Formula  Symmetry  experiment  Functional  Result
bertrandite Be₄Si₂O₇(OH)₂  -  -  B3LYP  rigidity modulus μ of the isotropic aggregate 79.3 GPa; aggregate Young's modulus 182 GPa; ν_iso 0.146; elastic stiffness c11 249 GPa; elastic stiffness c12 24.6 GPa; elastic stiffness c13 32.0 GPa
spinel ZnFe₂O₄  -  shear modulus 62.5 GPa (single crystal, Hill average of ultrasonic elastic constants of Watanabe et al.), C11 250.5 GPa (ultrasonic phase comparison), C12 148.4 GPa (ultrasonic phase comparison)  r²SCAN+rVV10  rigidity modulus μ of the isotropic aggregate 69.8 GPa; aggregate Young's modulus 186 GPa; ν_iso 0.334; elastic stiffness c11 252 GPa; elastic stiffness c12 156 GPa; elastic stiffness c13 156 GPa
orthorhombic Sb₂S₃  -  -  HSEsol  rigidity modulus μ of the isotropic aggregate 17.1 GPa; aggregate Young's modulus 42.0 GPa; ν_iso 0.231; elastic stiffness c11 26.4 GPa; elastic stiffness c12 13.9 GPa; elastic stiffness c13 10.1 GPa
tetragonal NaBH₄  P4₂/nmc  -  rev-vdW-DF2  rigidity modulus μ of the isotropic aggregate 11.6 GPa; aggregate Young's modulus 29.4 GPa; ν_iso 0.270
cubic NaClO₃  -  shear modulus 13.8 GPa (cubic, 298 K, Hill average of single-crystal constants, ultrasonic pulse), Poisson's ratio 0.271 (cubic, 298 K, Hill average of single-crystal constants, ultrasonic pulse), C11 48.97 GPa (298 K, ultrasonic pulse superposition), C12 14.2 GPa (cubic, single crystal, 298 K)  r²SCAN  rigidity modulus μ of the isotropic aggregate 15.7 GPa; aggregate Young's modulus 40.1 GPa; ν_iso 0.281; elastic stiffness c11 58.5 GPa; elastic stiffness c12 16.5 GPa; elastic stiffness c13 16.5 GPa
calcite (CaCO₃)  -  shear modulus 32 GPa (calcite, 298 K, polycrystalline average), Young's modulus 88.3 GPa (polycrystal, 298 K, pressed powder compact, extrapolated to zero porosity, four-point beam flexure), Poisson's ratio 0.317 (calcite), C11 149.4 GPa (Brillouin spectroscopy), C12 53.9 GPa (calcite), C13 53.4 GPa (calcite, single crystal, 298 K)  vdW-DF3-opt2  rigidity modulus μ of the isotropic aggregate 33.4 GPa; aggregate Young's modulus 88.3 GPa; ν_iso 0.322; elastic stiffness c11 160 GPa; elastic stiffness c12 65.2 GPa; elastic stiffness c13 60.5 GPa
BaB6  Pm-3m  Young's modulus 385 GPa (CaB6 type)  vdW-DF-cx  rigidity modulus μ of the isotropic aggregate 133 GPa; aggregate Young's modulus 307 GPa; ν_iso 0.156; elastic stiffness c11 393 GPa; elastic stiffness c12 26.4 GPa; elastic stiffness c13 26.4 GPa
cubic NbC  -  shear modulus 188 GPa (B1, 300 K), Young's modulus 580 GPa, Poisson's ratio 0.22 (experiment of Brown et al. 1966), C11 620 GPa (rock salt, single crystal), C12 200 GPa (rock salt, single crystal)  r²SCAN+rVV10  rigidity modulus μ of the isotropic aggregate 218 GPa; aggregate Young's modulus 532 GPa; ν_iso 0.221; elastic stiffness c11 694 GPa; elastic stiffness c12 129 GPa; elastic stiffness c13 129 GPa
CeVO₄  I4₁/amd  -  vdW-DF3-opt2  rigidity modulus μ of the isotropic aggregate 41.6 GPa; aggregate Young's modulus 112 GPa; ν_iso 0.342; elastic stiffness c11 213 GPa; elastic stiffness c12 34.2 GPa; elastic stiffness c13 75.4 GPa
PrFe₄P₁₂  Im-3  -  OFR2  rigidity modulus μ of the isotropic aggregate 124 GPa; aggregate Young's modulus 297 GPa; ν_iso 0.196; elastic stiffness c11 340 GPa; elastic stiffness c12 74.6 GPa; elastic stiffness c13 74.6 GPa
Nb2SnC MAX phase  P63/mmc  Young's modulus 216 GPa (211 MAX phase)  optB88-vdW  rigidity modulus μ of the isotropic aggregate 78.7 GPa; aggregate Young's modulus 203 GPa; ν_iso 0.291; elastic stiffness c11 249 GPa; elastic stiffness c12 99.7 GPa; elastic stiffness c13 129 GPa
orthorhombic CsPbBr₃  -  Young's modulus 15.8 GPa  PBE0  rigidity modulus μ of the isotropic aggregate 6.98 GPa; aggregate Young's modulus 18.5 GPa; ν_iso 0.328; elastic stiffness c11 28.5 GPa; elastic stiffness c12 10.6 GPa; elastic stiffness c13 16.8 GPa
wolframite-type ZnWO₄  -  -  r²SCAN0  rigidity modulus μ of the isotropic aggregate 59.0 GPa; aggregate Young's modulus 158 GPa; ν_iso 0.344; elastic stiffness c11 259 GPa; elastic stiffness c12 116 GPa; elastic stiffness c13 132 GPa
Mg₂Si  Fm-3m  shear modulus 47.6 GPa (Voigt average from measured stiffnesses), Young's modulus 117 GPa, Poisson's ratio 0.18, C11 121 GPa, C12 22 GPa  rev-vdW-DF2  rigidity modulus μ of the isotropic aggregate 45.9 GPa; aggregate Young's modulus 107 GPa; ν_iso 0.172; elastic stiffness c11 116 GPa; elastic stiffness c12 23.6 GPa; elastic stiffness c13 23.6 GPa
CaMgSiO₄ olivine  -  shear modulus 55.2 GPa (monticellite (olivine), single crystal, 298 K, isotropic average)  LAK  rigidity modulus μ of the isotropic aggregate 60.9 GPa; aggregate Young's modulus 155 GPa; ν_iso 0.272; elastic stiffness c11 161 GPa; elastic stiffness c12 81.5 GPa; elastic stiffness c13 62.5 GPa
AlB2-type VB2  P6/mmm  Young's modulus 510 GPa  PBEsol  rigidity modulus μ of the isotropic aggregate 257 GPa; aggregate Young's modulus 599 GPa; ν_iso 0.168; elastic stiffness c11 712 GPa; elastic stiffness c12 127 GPa; elastic stiffness c13 135 GPa
A15 Nb3Sn  Pm-3n  Young's modulus 130 GPa (A15, polycrystal, 300 K, reacted layer, about 1-2 at.% Cu, slightly Sn-poor, vibrating reed), C11 253.8 GPa (single crystal, 300 K, 24.5 at.% Sn, ultrasonic), C12 112.4 GPa (single crystal, 300 K, 24.5 at.% Sn, ultrasonic)  rev-vdW-DF2  rigidity modulus μ of the isotropic aggregate 32.9 GPa; aggregate Young's modulus 92.7 GPa; ν_iso 0.410; elastic stiffness c11 228 GPa; elastic stiffness c12 143 GPa; elastic stiffness c13 143 GPa
Ca₂N  R-3m  -  r²SCANh  rigidity modulus μ of the isotropic aggregate 16.1 GPa; aggregate Young's modulus 42.1 GPa; ν_iso 0.310; elastic stiffness c11 109 GPa; elastic stiffness c12 29.8 GPa; elastic stiffness c13 5.0 GPa
tellurobismuthite (Bi₂Te₃)  -  shear modulus 18 GPa (polycrystal, 300 K, resonant ultrasound), Young's modulus 32 GPa, C11 68.47 GPa (single crystal, 300 K), C12 21.77 GPa (single crystal, 300 K), C13 27 GPa (280 K, ultrasound)  optB86b-vdW  rigidity modulus μ of the isotropic aggregate 18.3 GPa; aggregate Young's modulus 45.3 GPa; ν_iso 0.238; elastic stiffness c11 65.8 GPa; elastic stiffness c12 16.8 GPa; elastic stiffness c13 19.1 GPa
HoMnO3  P63cm  -  revPBE+D3  rigidity modulus μ of the isotropic aggregate 71.5 GPa; aggregate Young's modulus 186 GPa; ν_iso 0.303; elastic stiffness c11 213 GPa; elastic stiffness c12 107 GPa; elastic stiffness c13 122 GPa
rocksalt SrTe  -  -  rev-vdW-DF2  rigidity modulus μ of the isotropic aggregate 22.1 GPa; aggregate Young's modulus 54.8 GPa; ν_iso 0.239; elastic stiffness c11 86.1 GPa; elastic stiffness c12 9.4 GPa; elastic stiffness c13 9.4 GPa
pyrite FeS₂  -  shear modulus 132.5 GPa (pyrite), Young's modulus 286.8 GPa (pyrite, 298 K, average value), Poisson's ratio 0.15 (pyrite), C11 362 GPa (pyrite, single crystal), C12 31 GPa (pyrite, single crystal, 298 K)  BLYP  rigidity modulus μ of the isotropic aggregate 112 GPa; aggregate Young's modulus 259 GPa; ν_iso 0.155; elastic stiffness c11 318 GPa; elastic stiffness c12 28.7 GPa; elastic stiffness c13 28.7 GPa
δ-HfN  -  shear modulus 202 GPa (cubic), Young's modulus 464 GPa (NaCl type), Poisson's ratio 0.28 (sound velocity), C11 679 GPa (295 K, neutron scattering), C12 119 GPa (295 K, neutron scattering)  HSE06+D3  rigidity modulus μ of the isotropic aggregate 183 GPa; aggregate Young's modulus 458 GPa; ν_iso 0.251; elastic stiffness c11 684 GPa; elastic stiffness c12 117 GPa; elastic stiffness c13 117 GPa
RbCaF3  Pm-3m  shear modulus 27.28 GPa (cubic perovskite, 298 K, Hill average of measured single-crystal elastic constants, ultrasonic pulse), Poisson's ratio 0.27 (cubic perovskite, 298 K, Hill average of measured single-crystal elastic constants, ultrasonic pulse)  rev-vdW-DF2  rigidity modulus μ of the isotropic aggregate 28.8 GPa; aggregate Young's modulus 73.0 GPa; ν_iso 0.268; elastic stiffness c11 114 GPa; elastic stiffness c12 21.4 GPa; elastic stiffness c13 21.4 GPa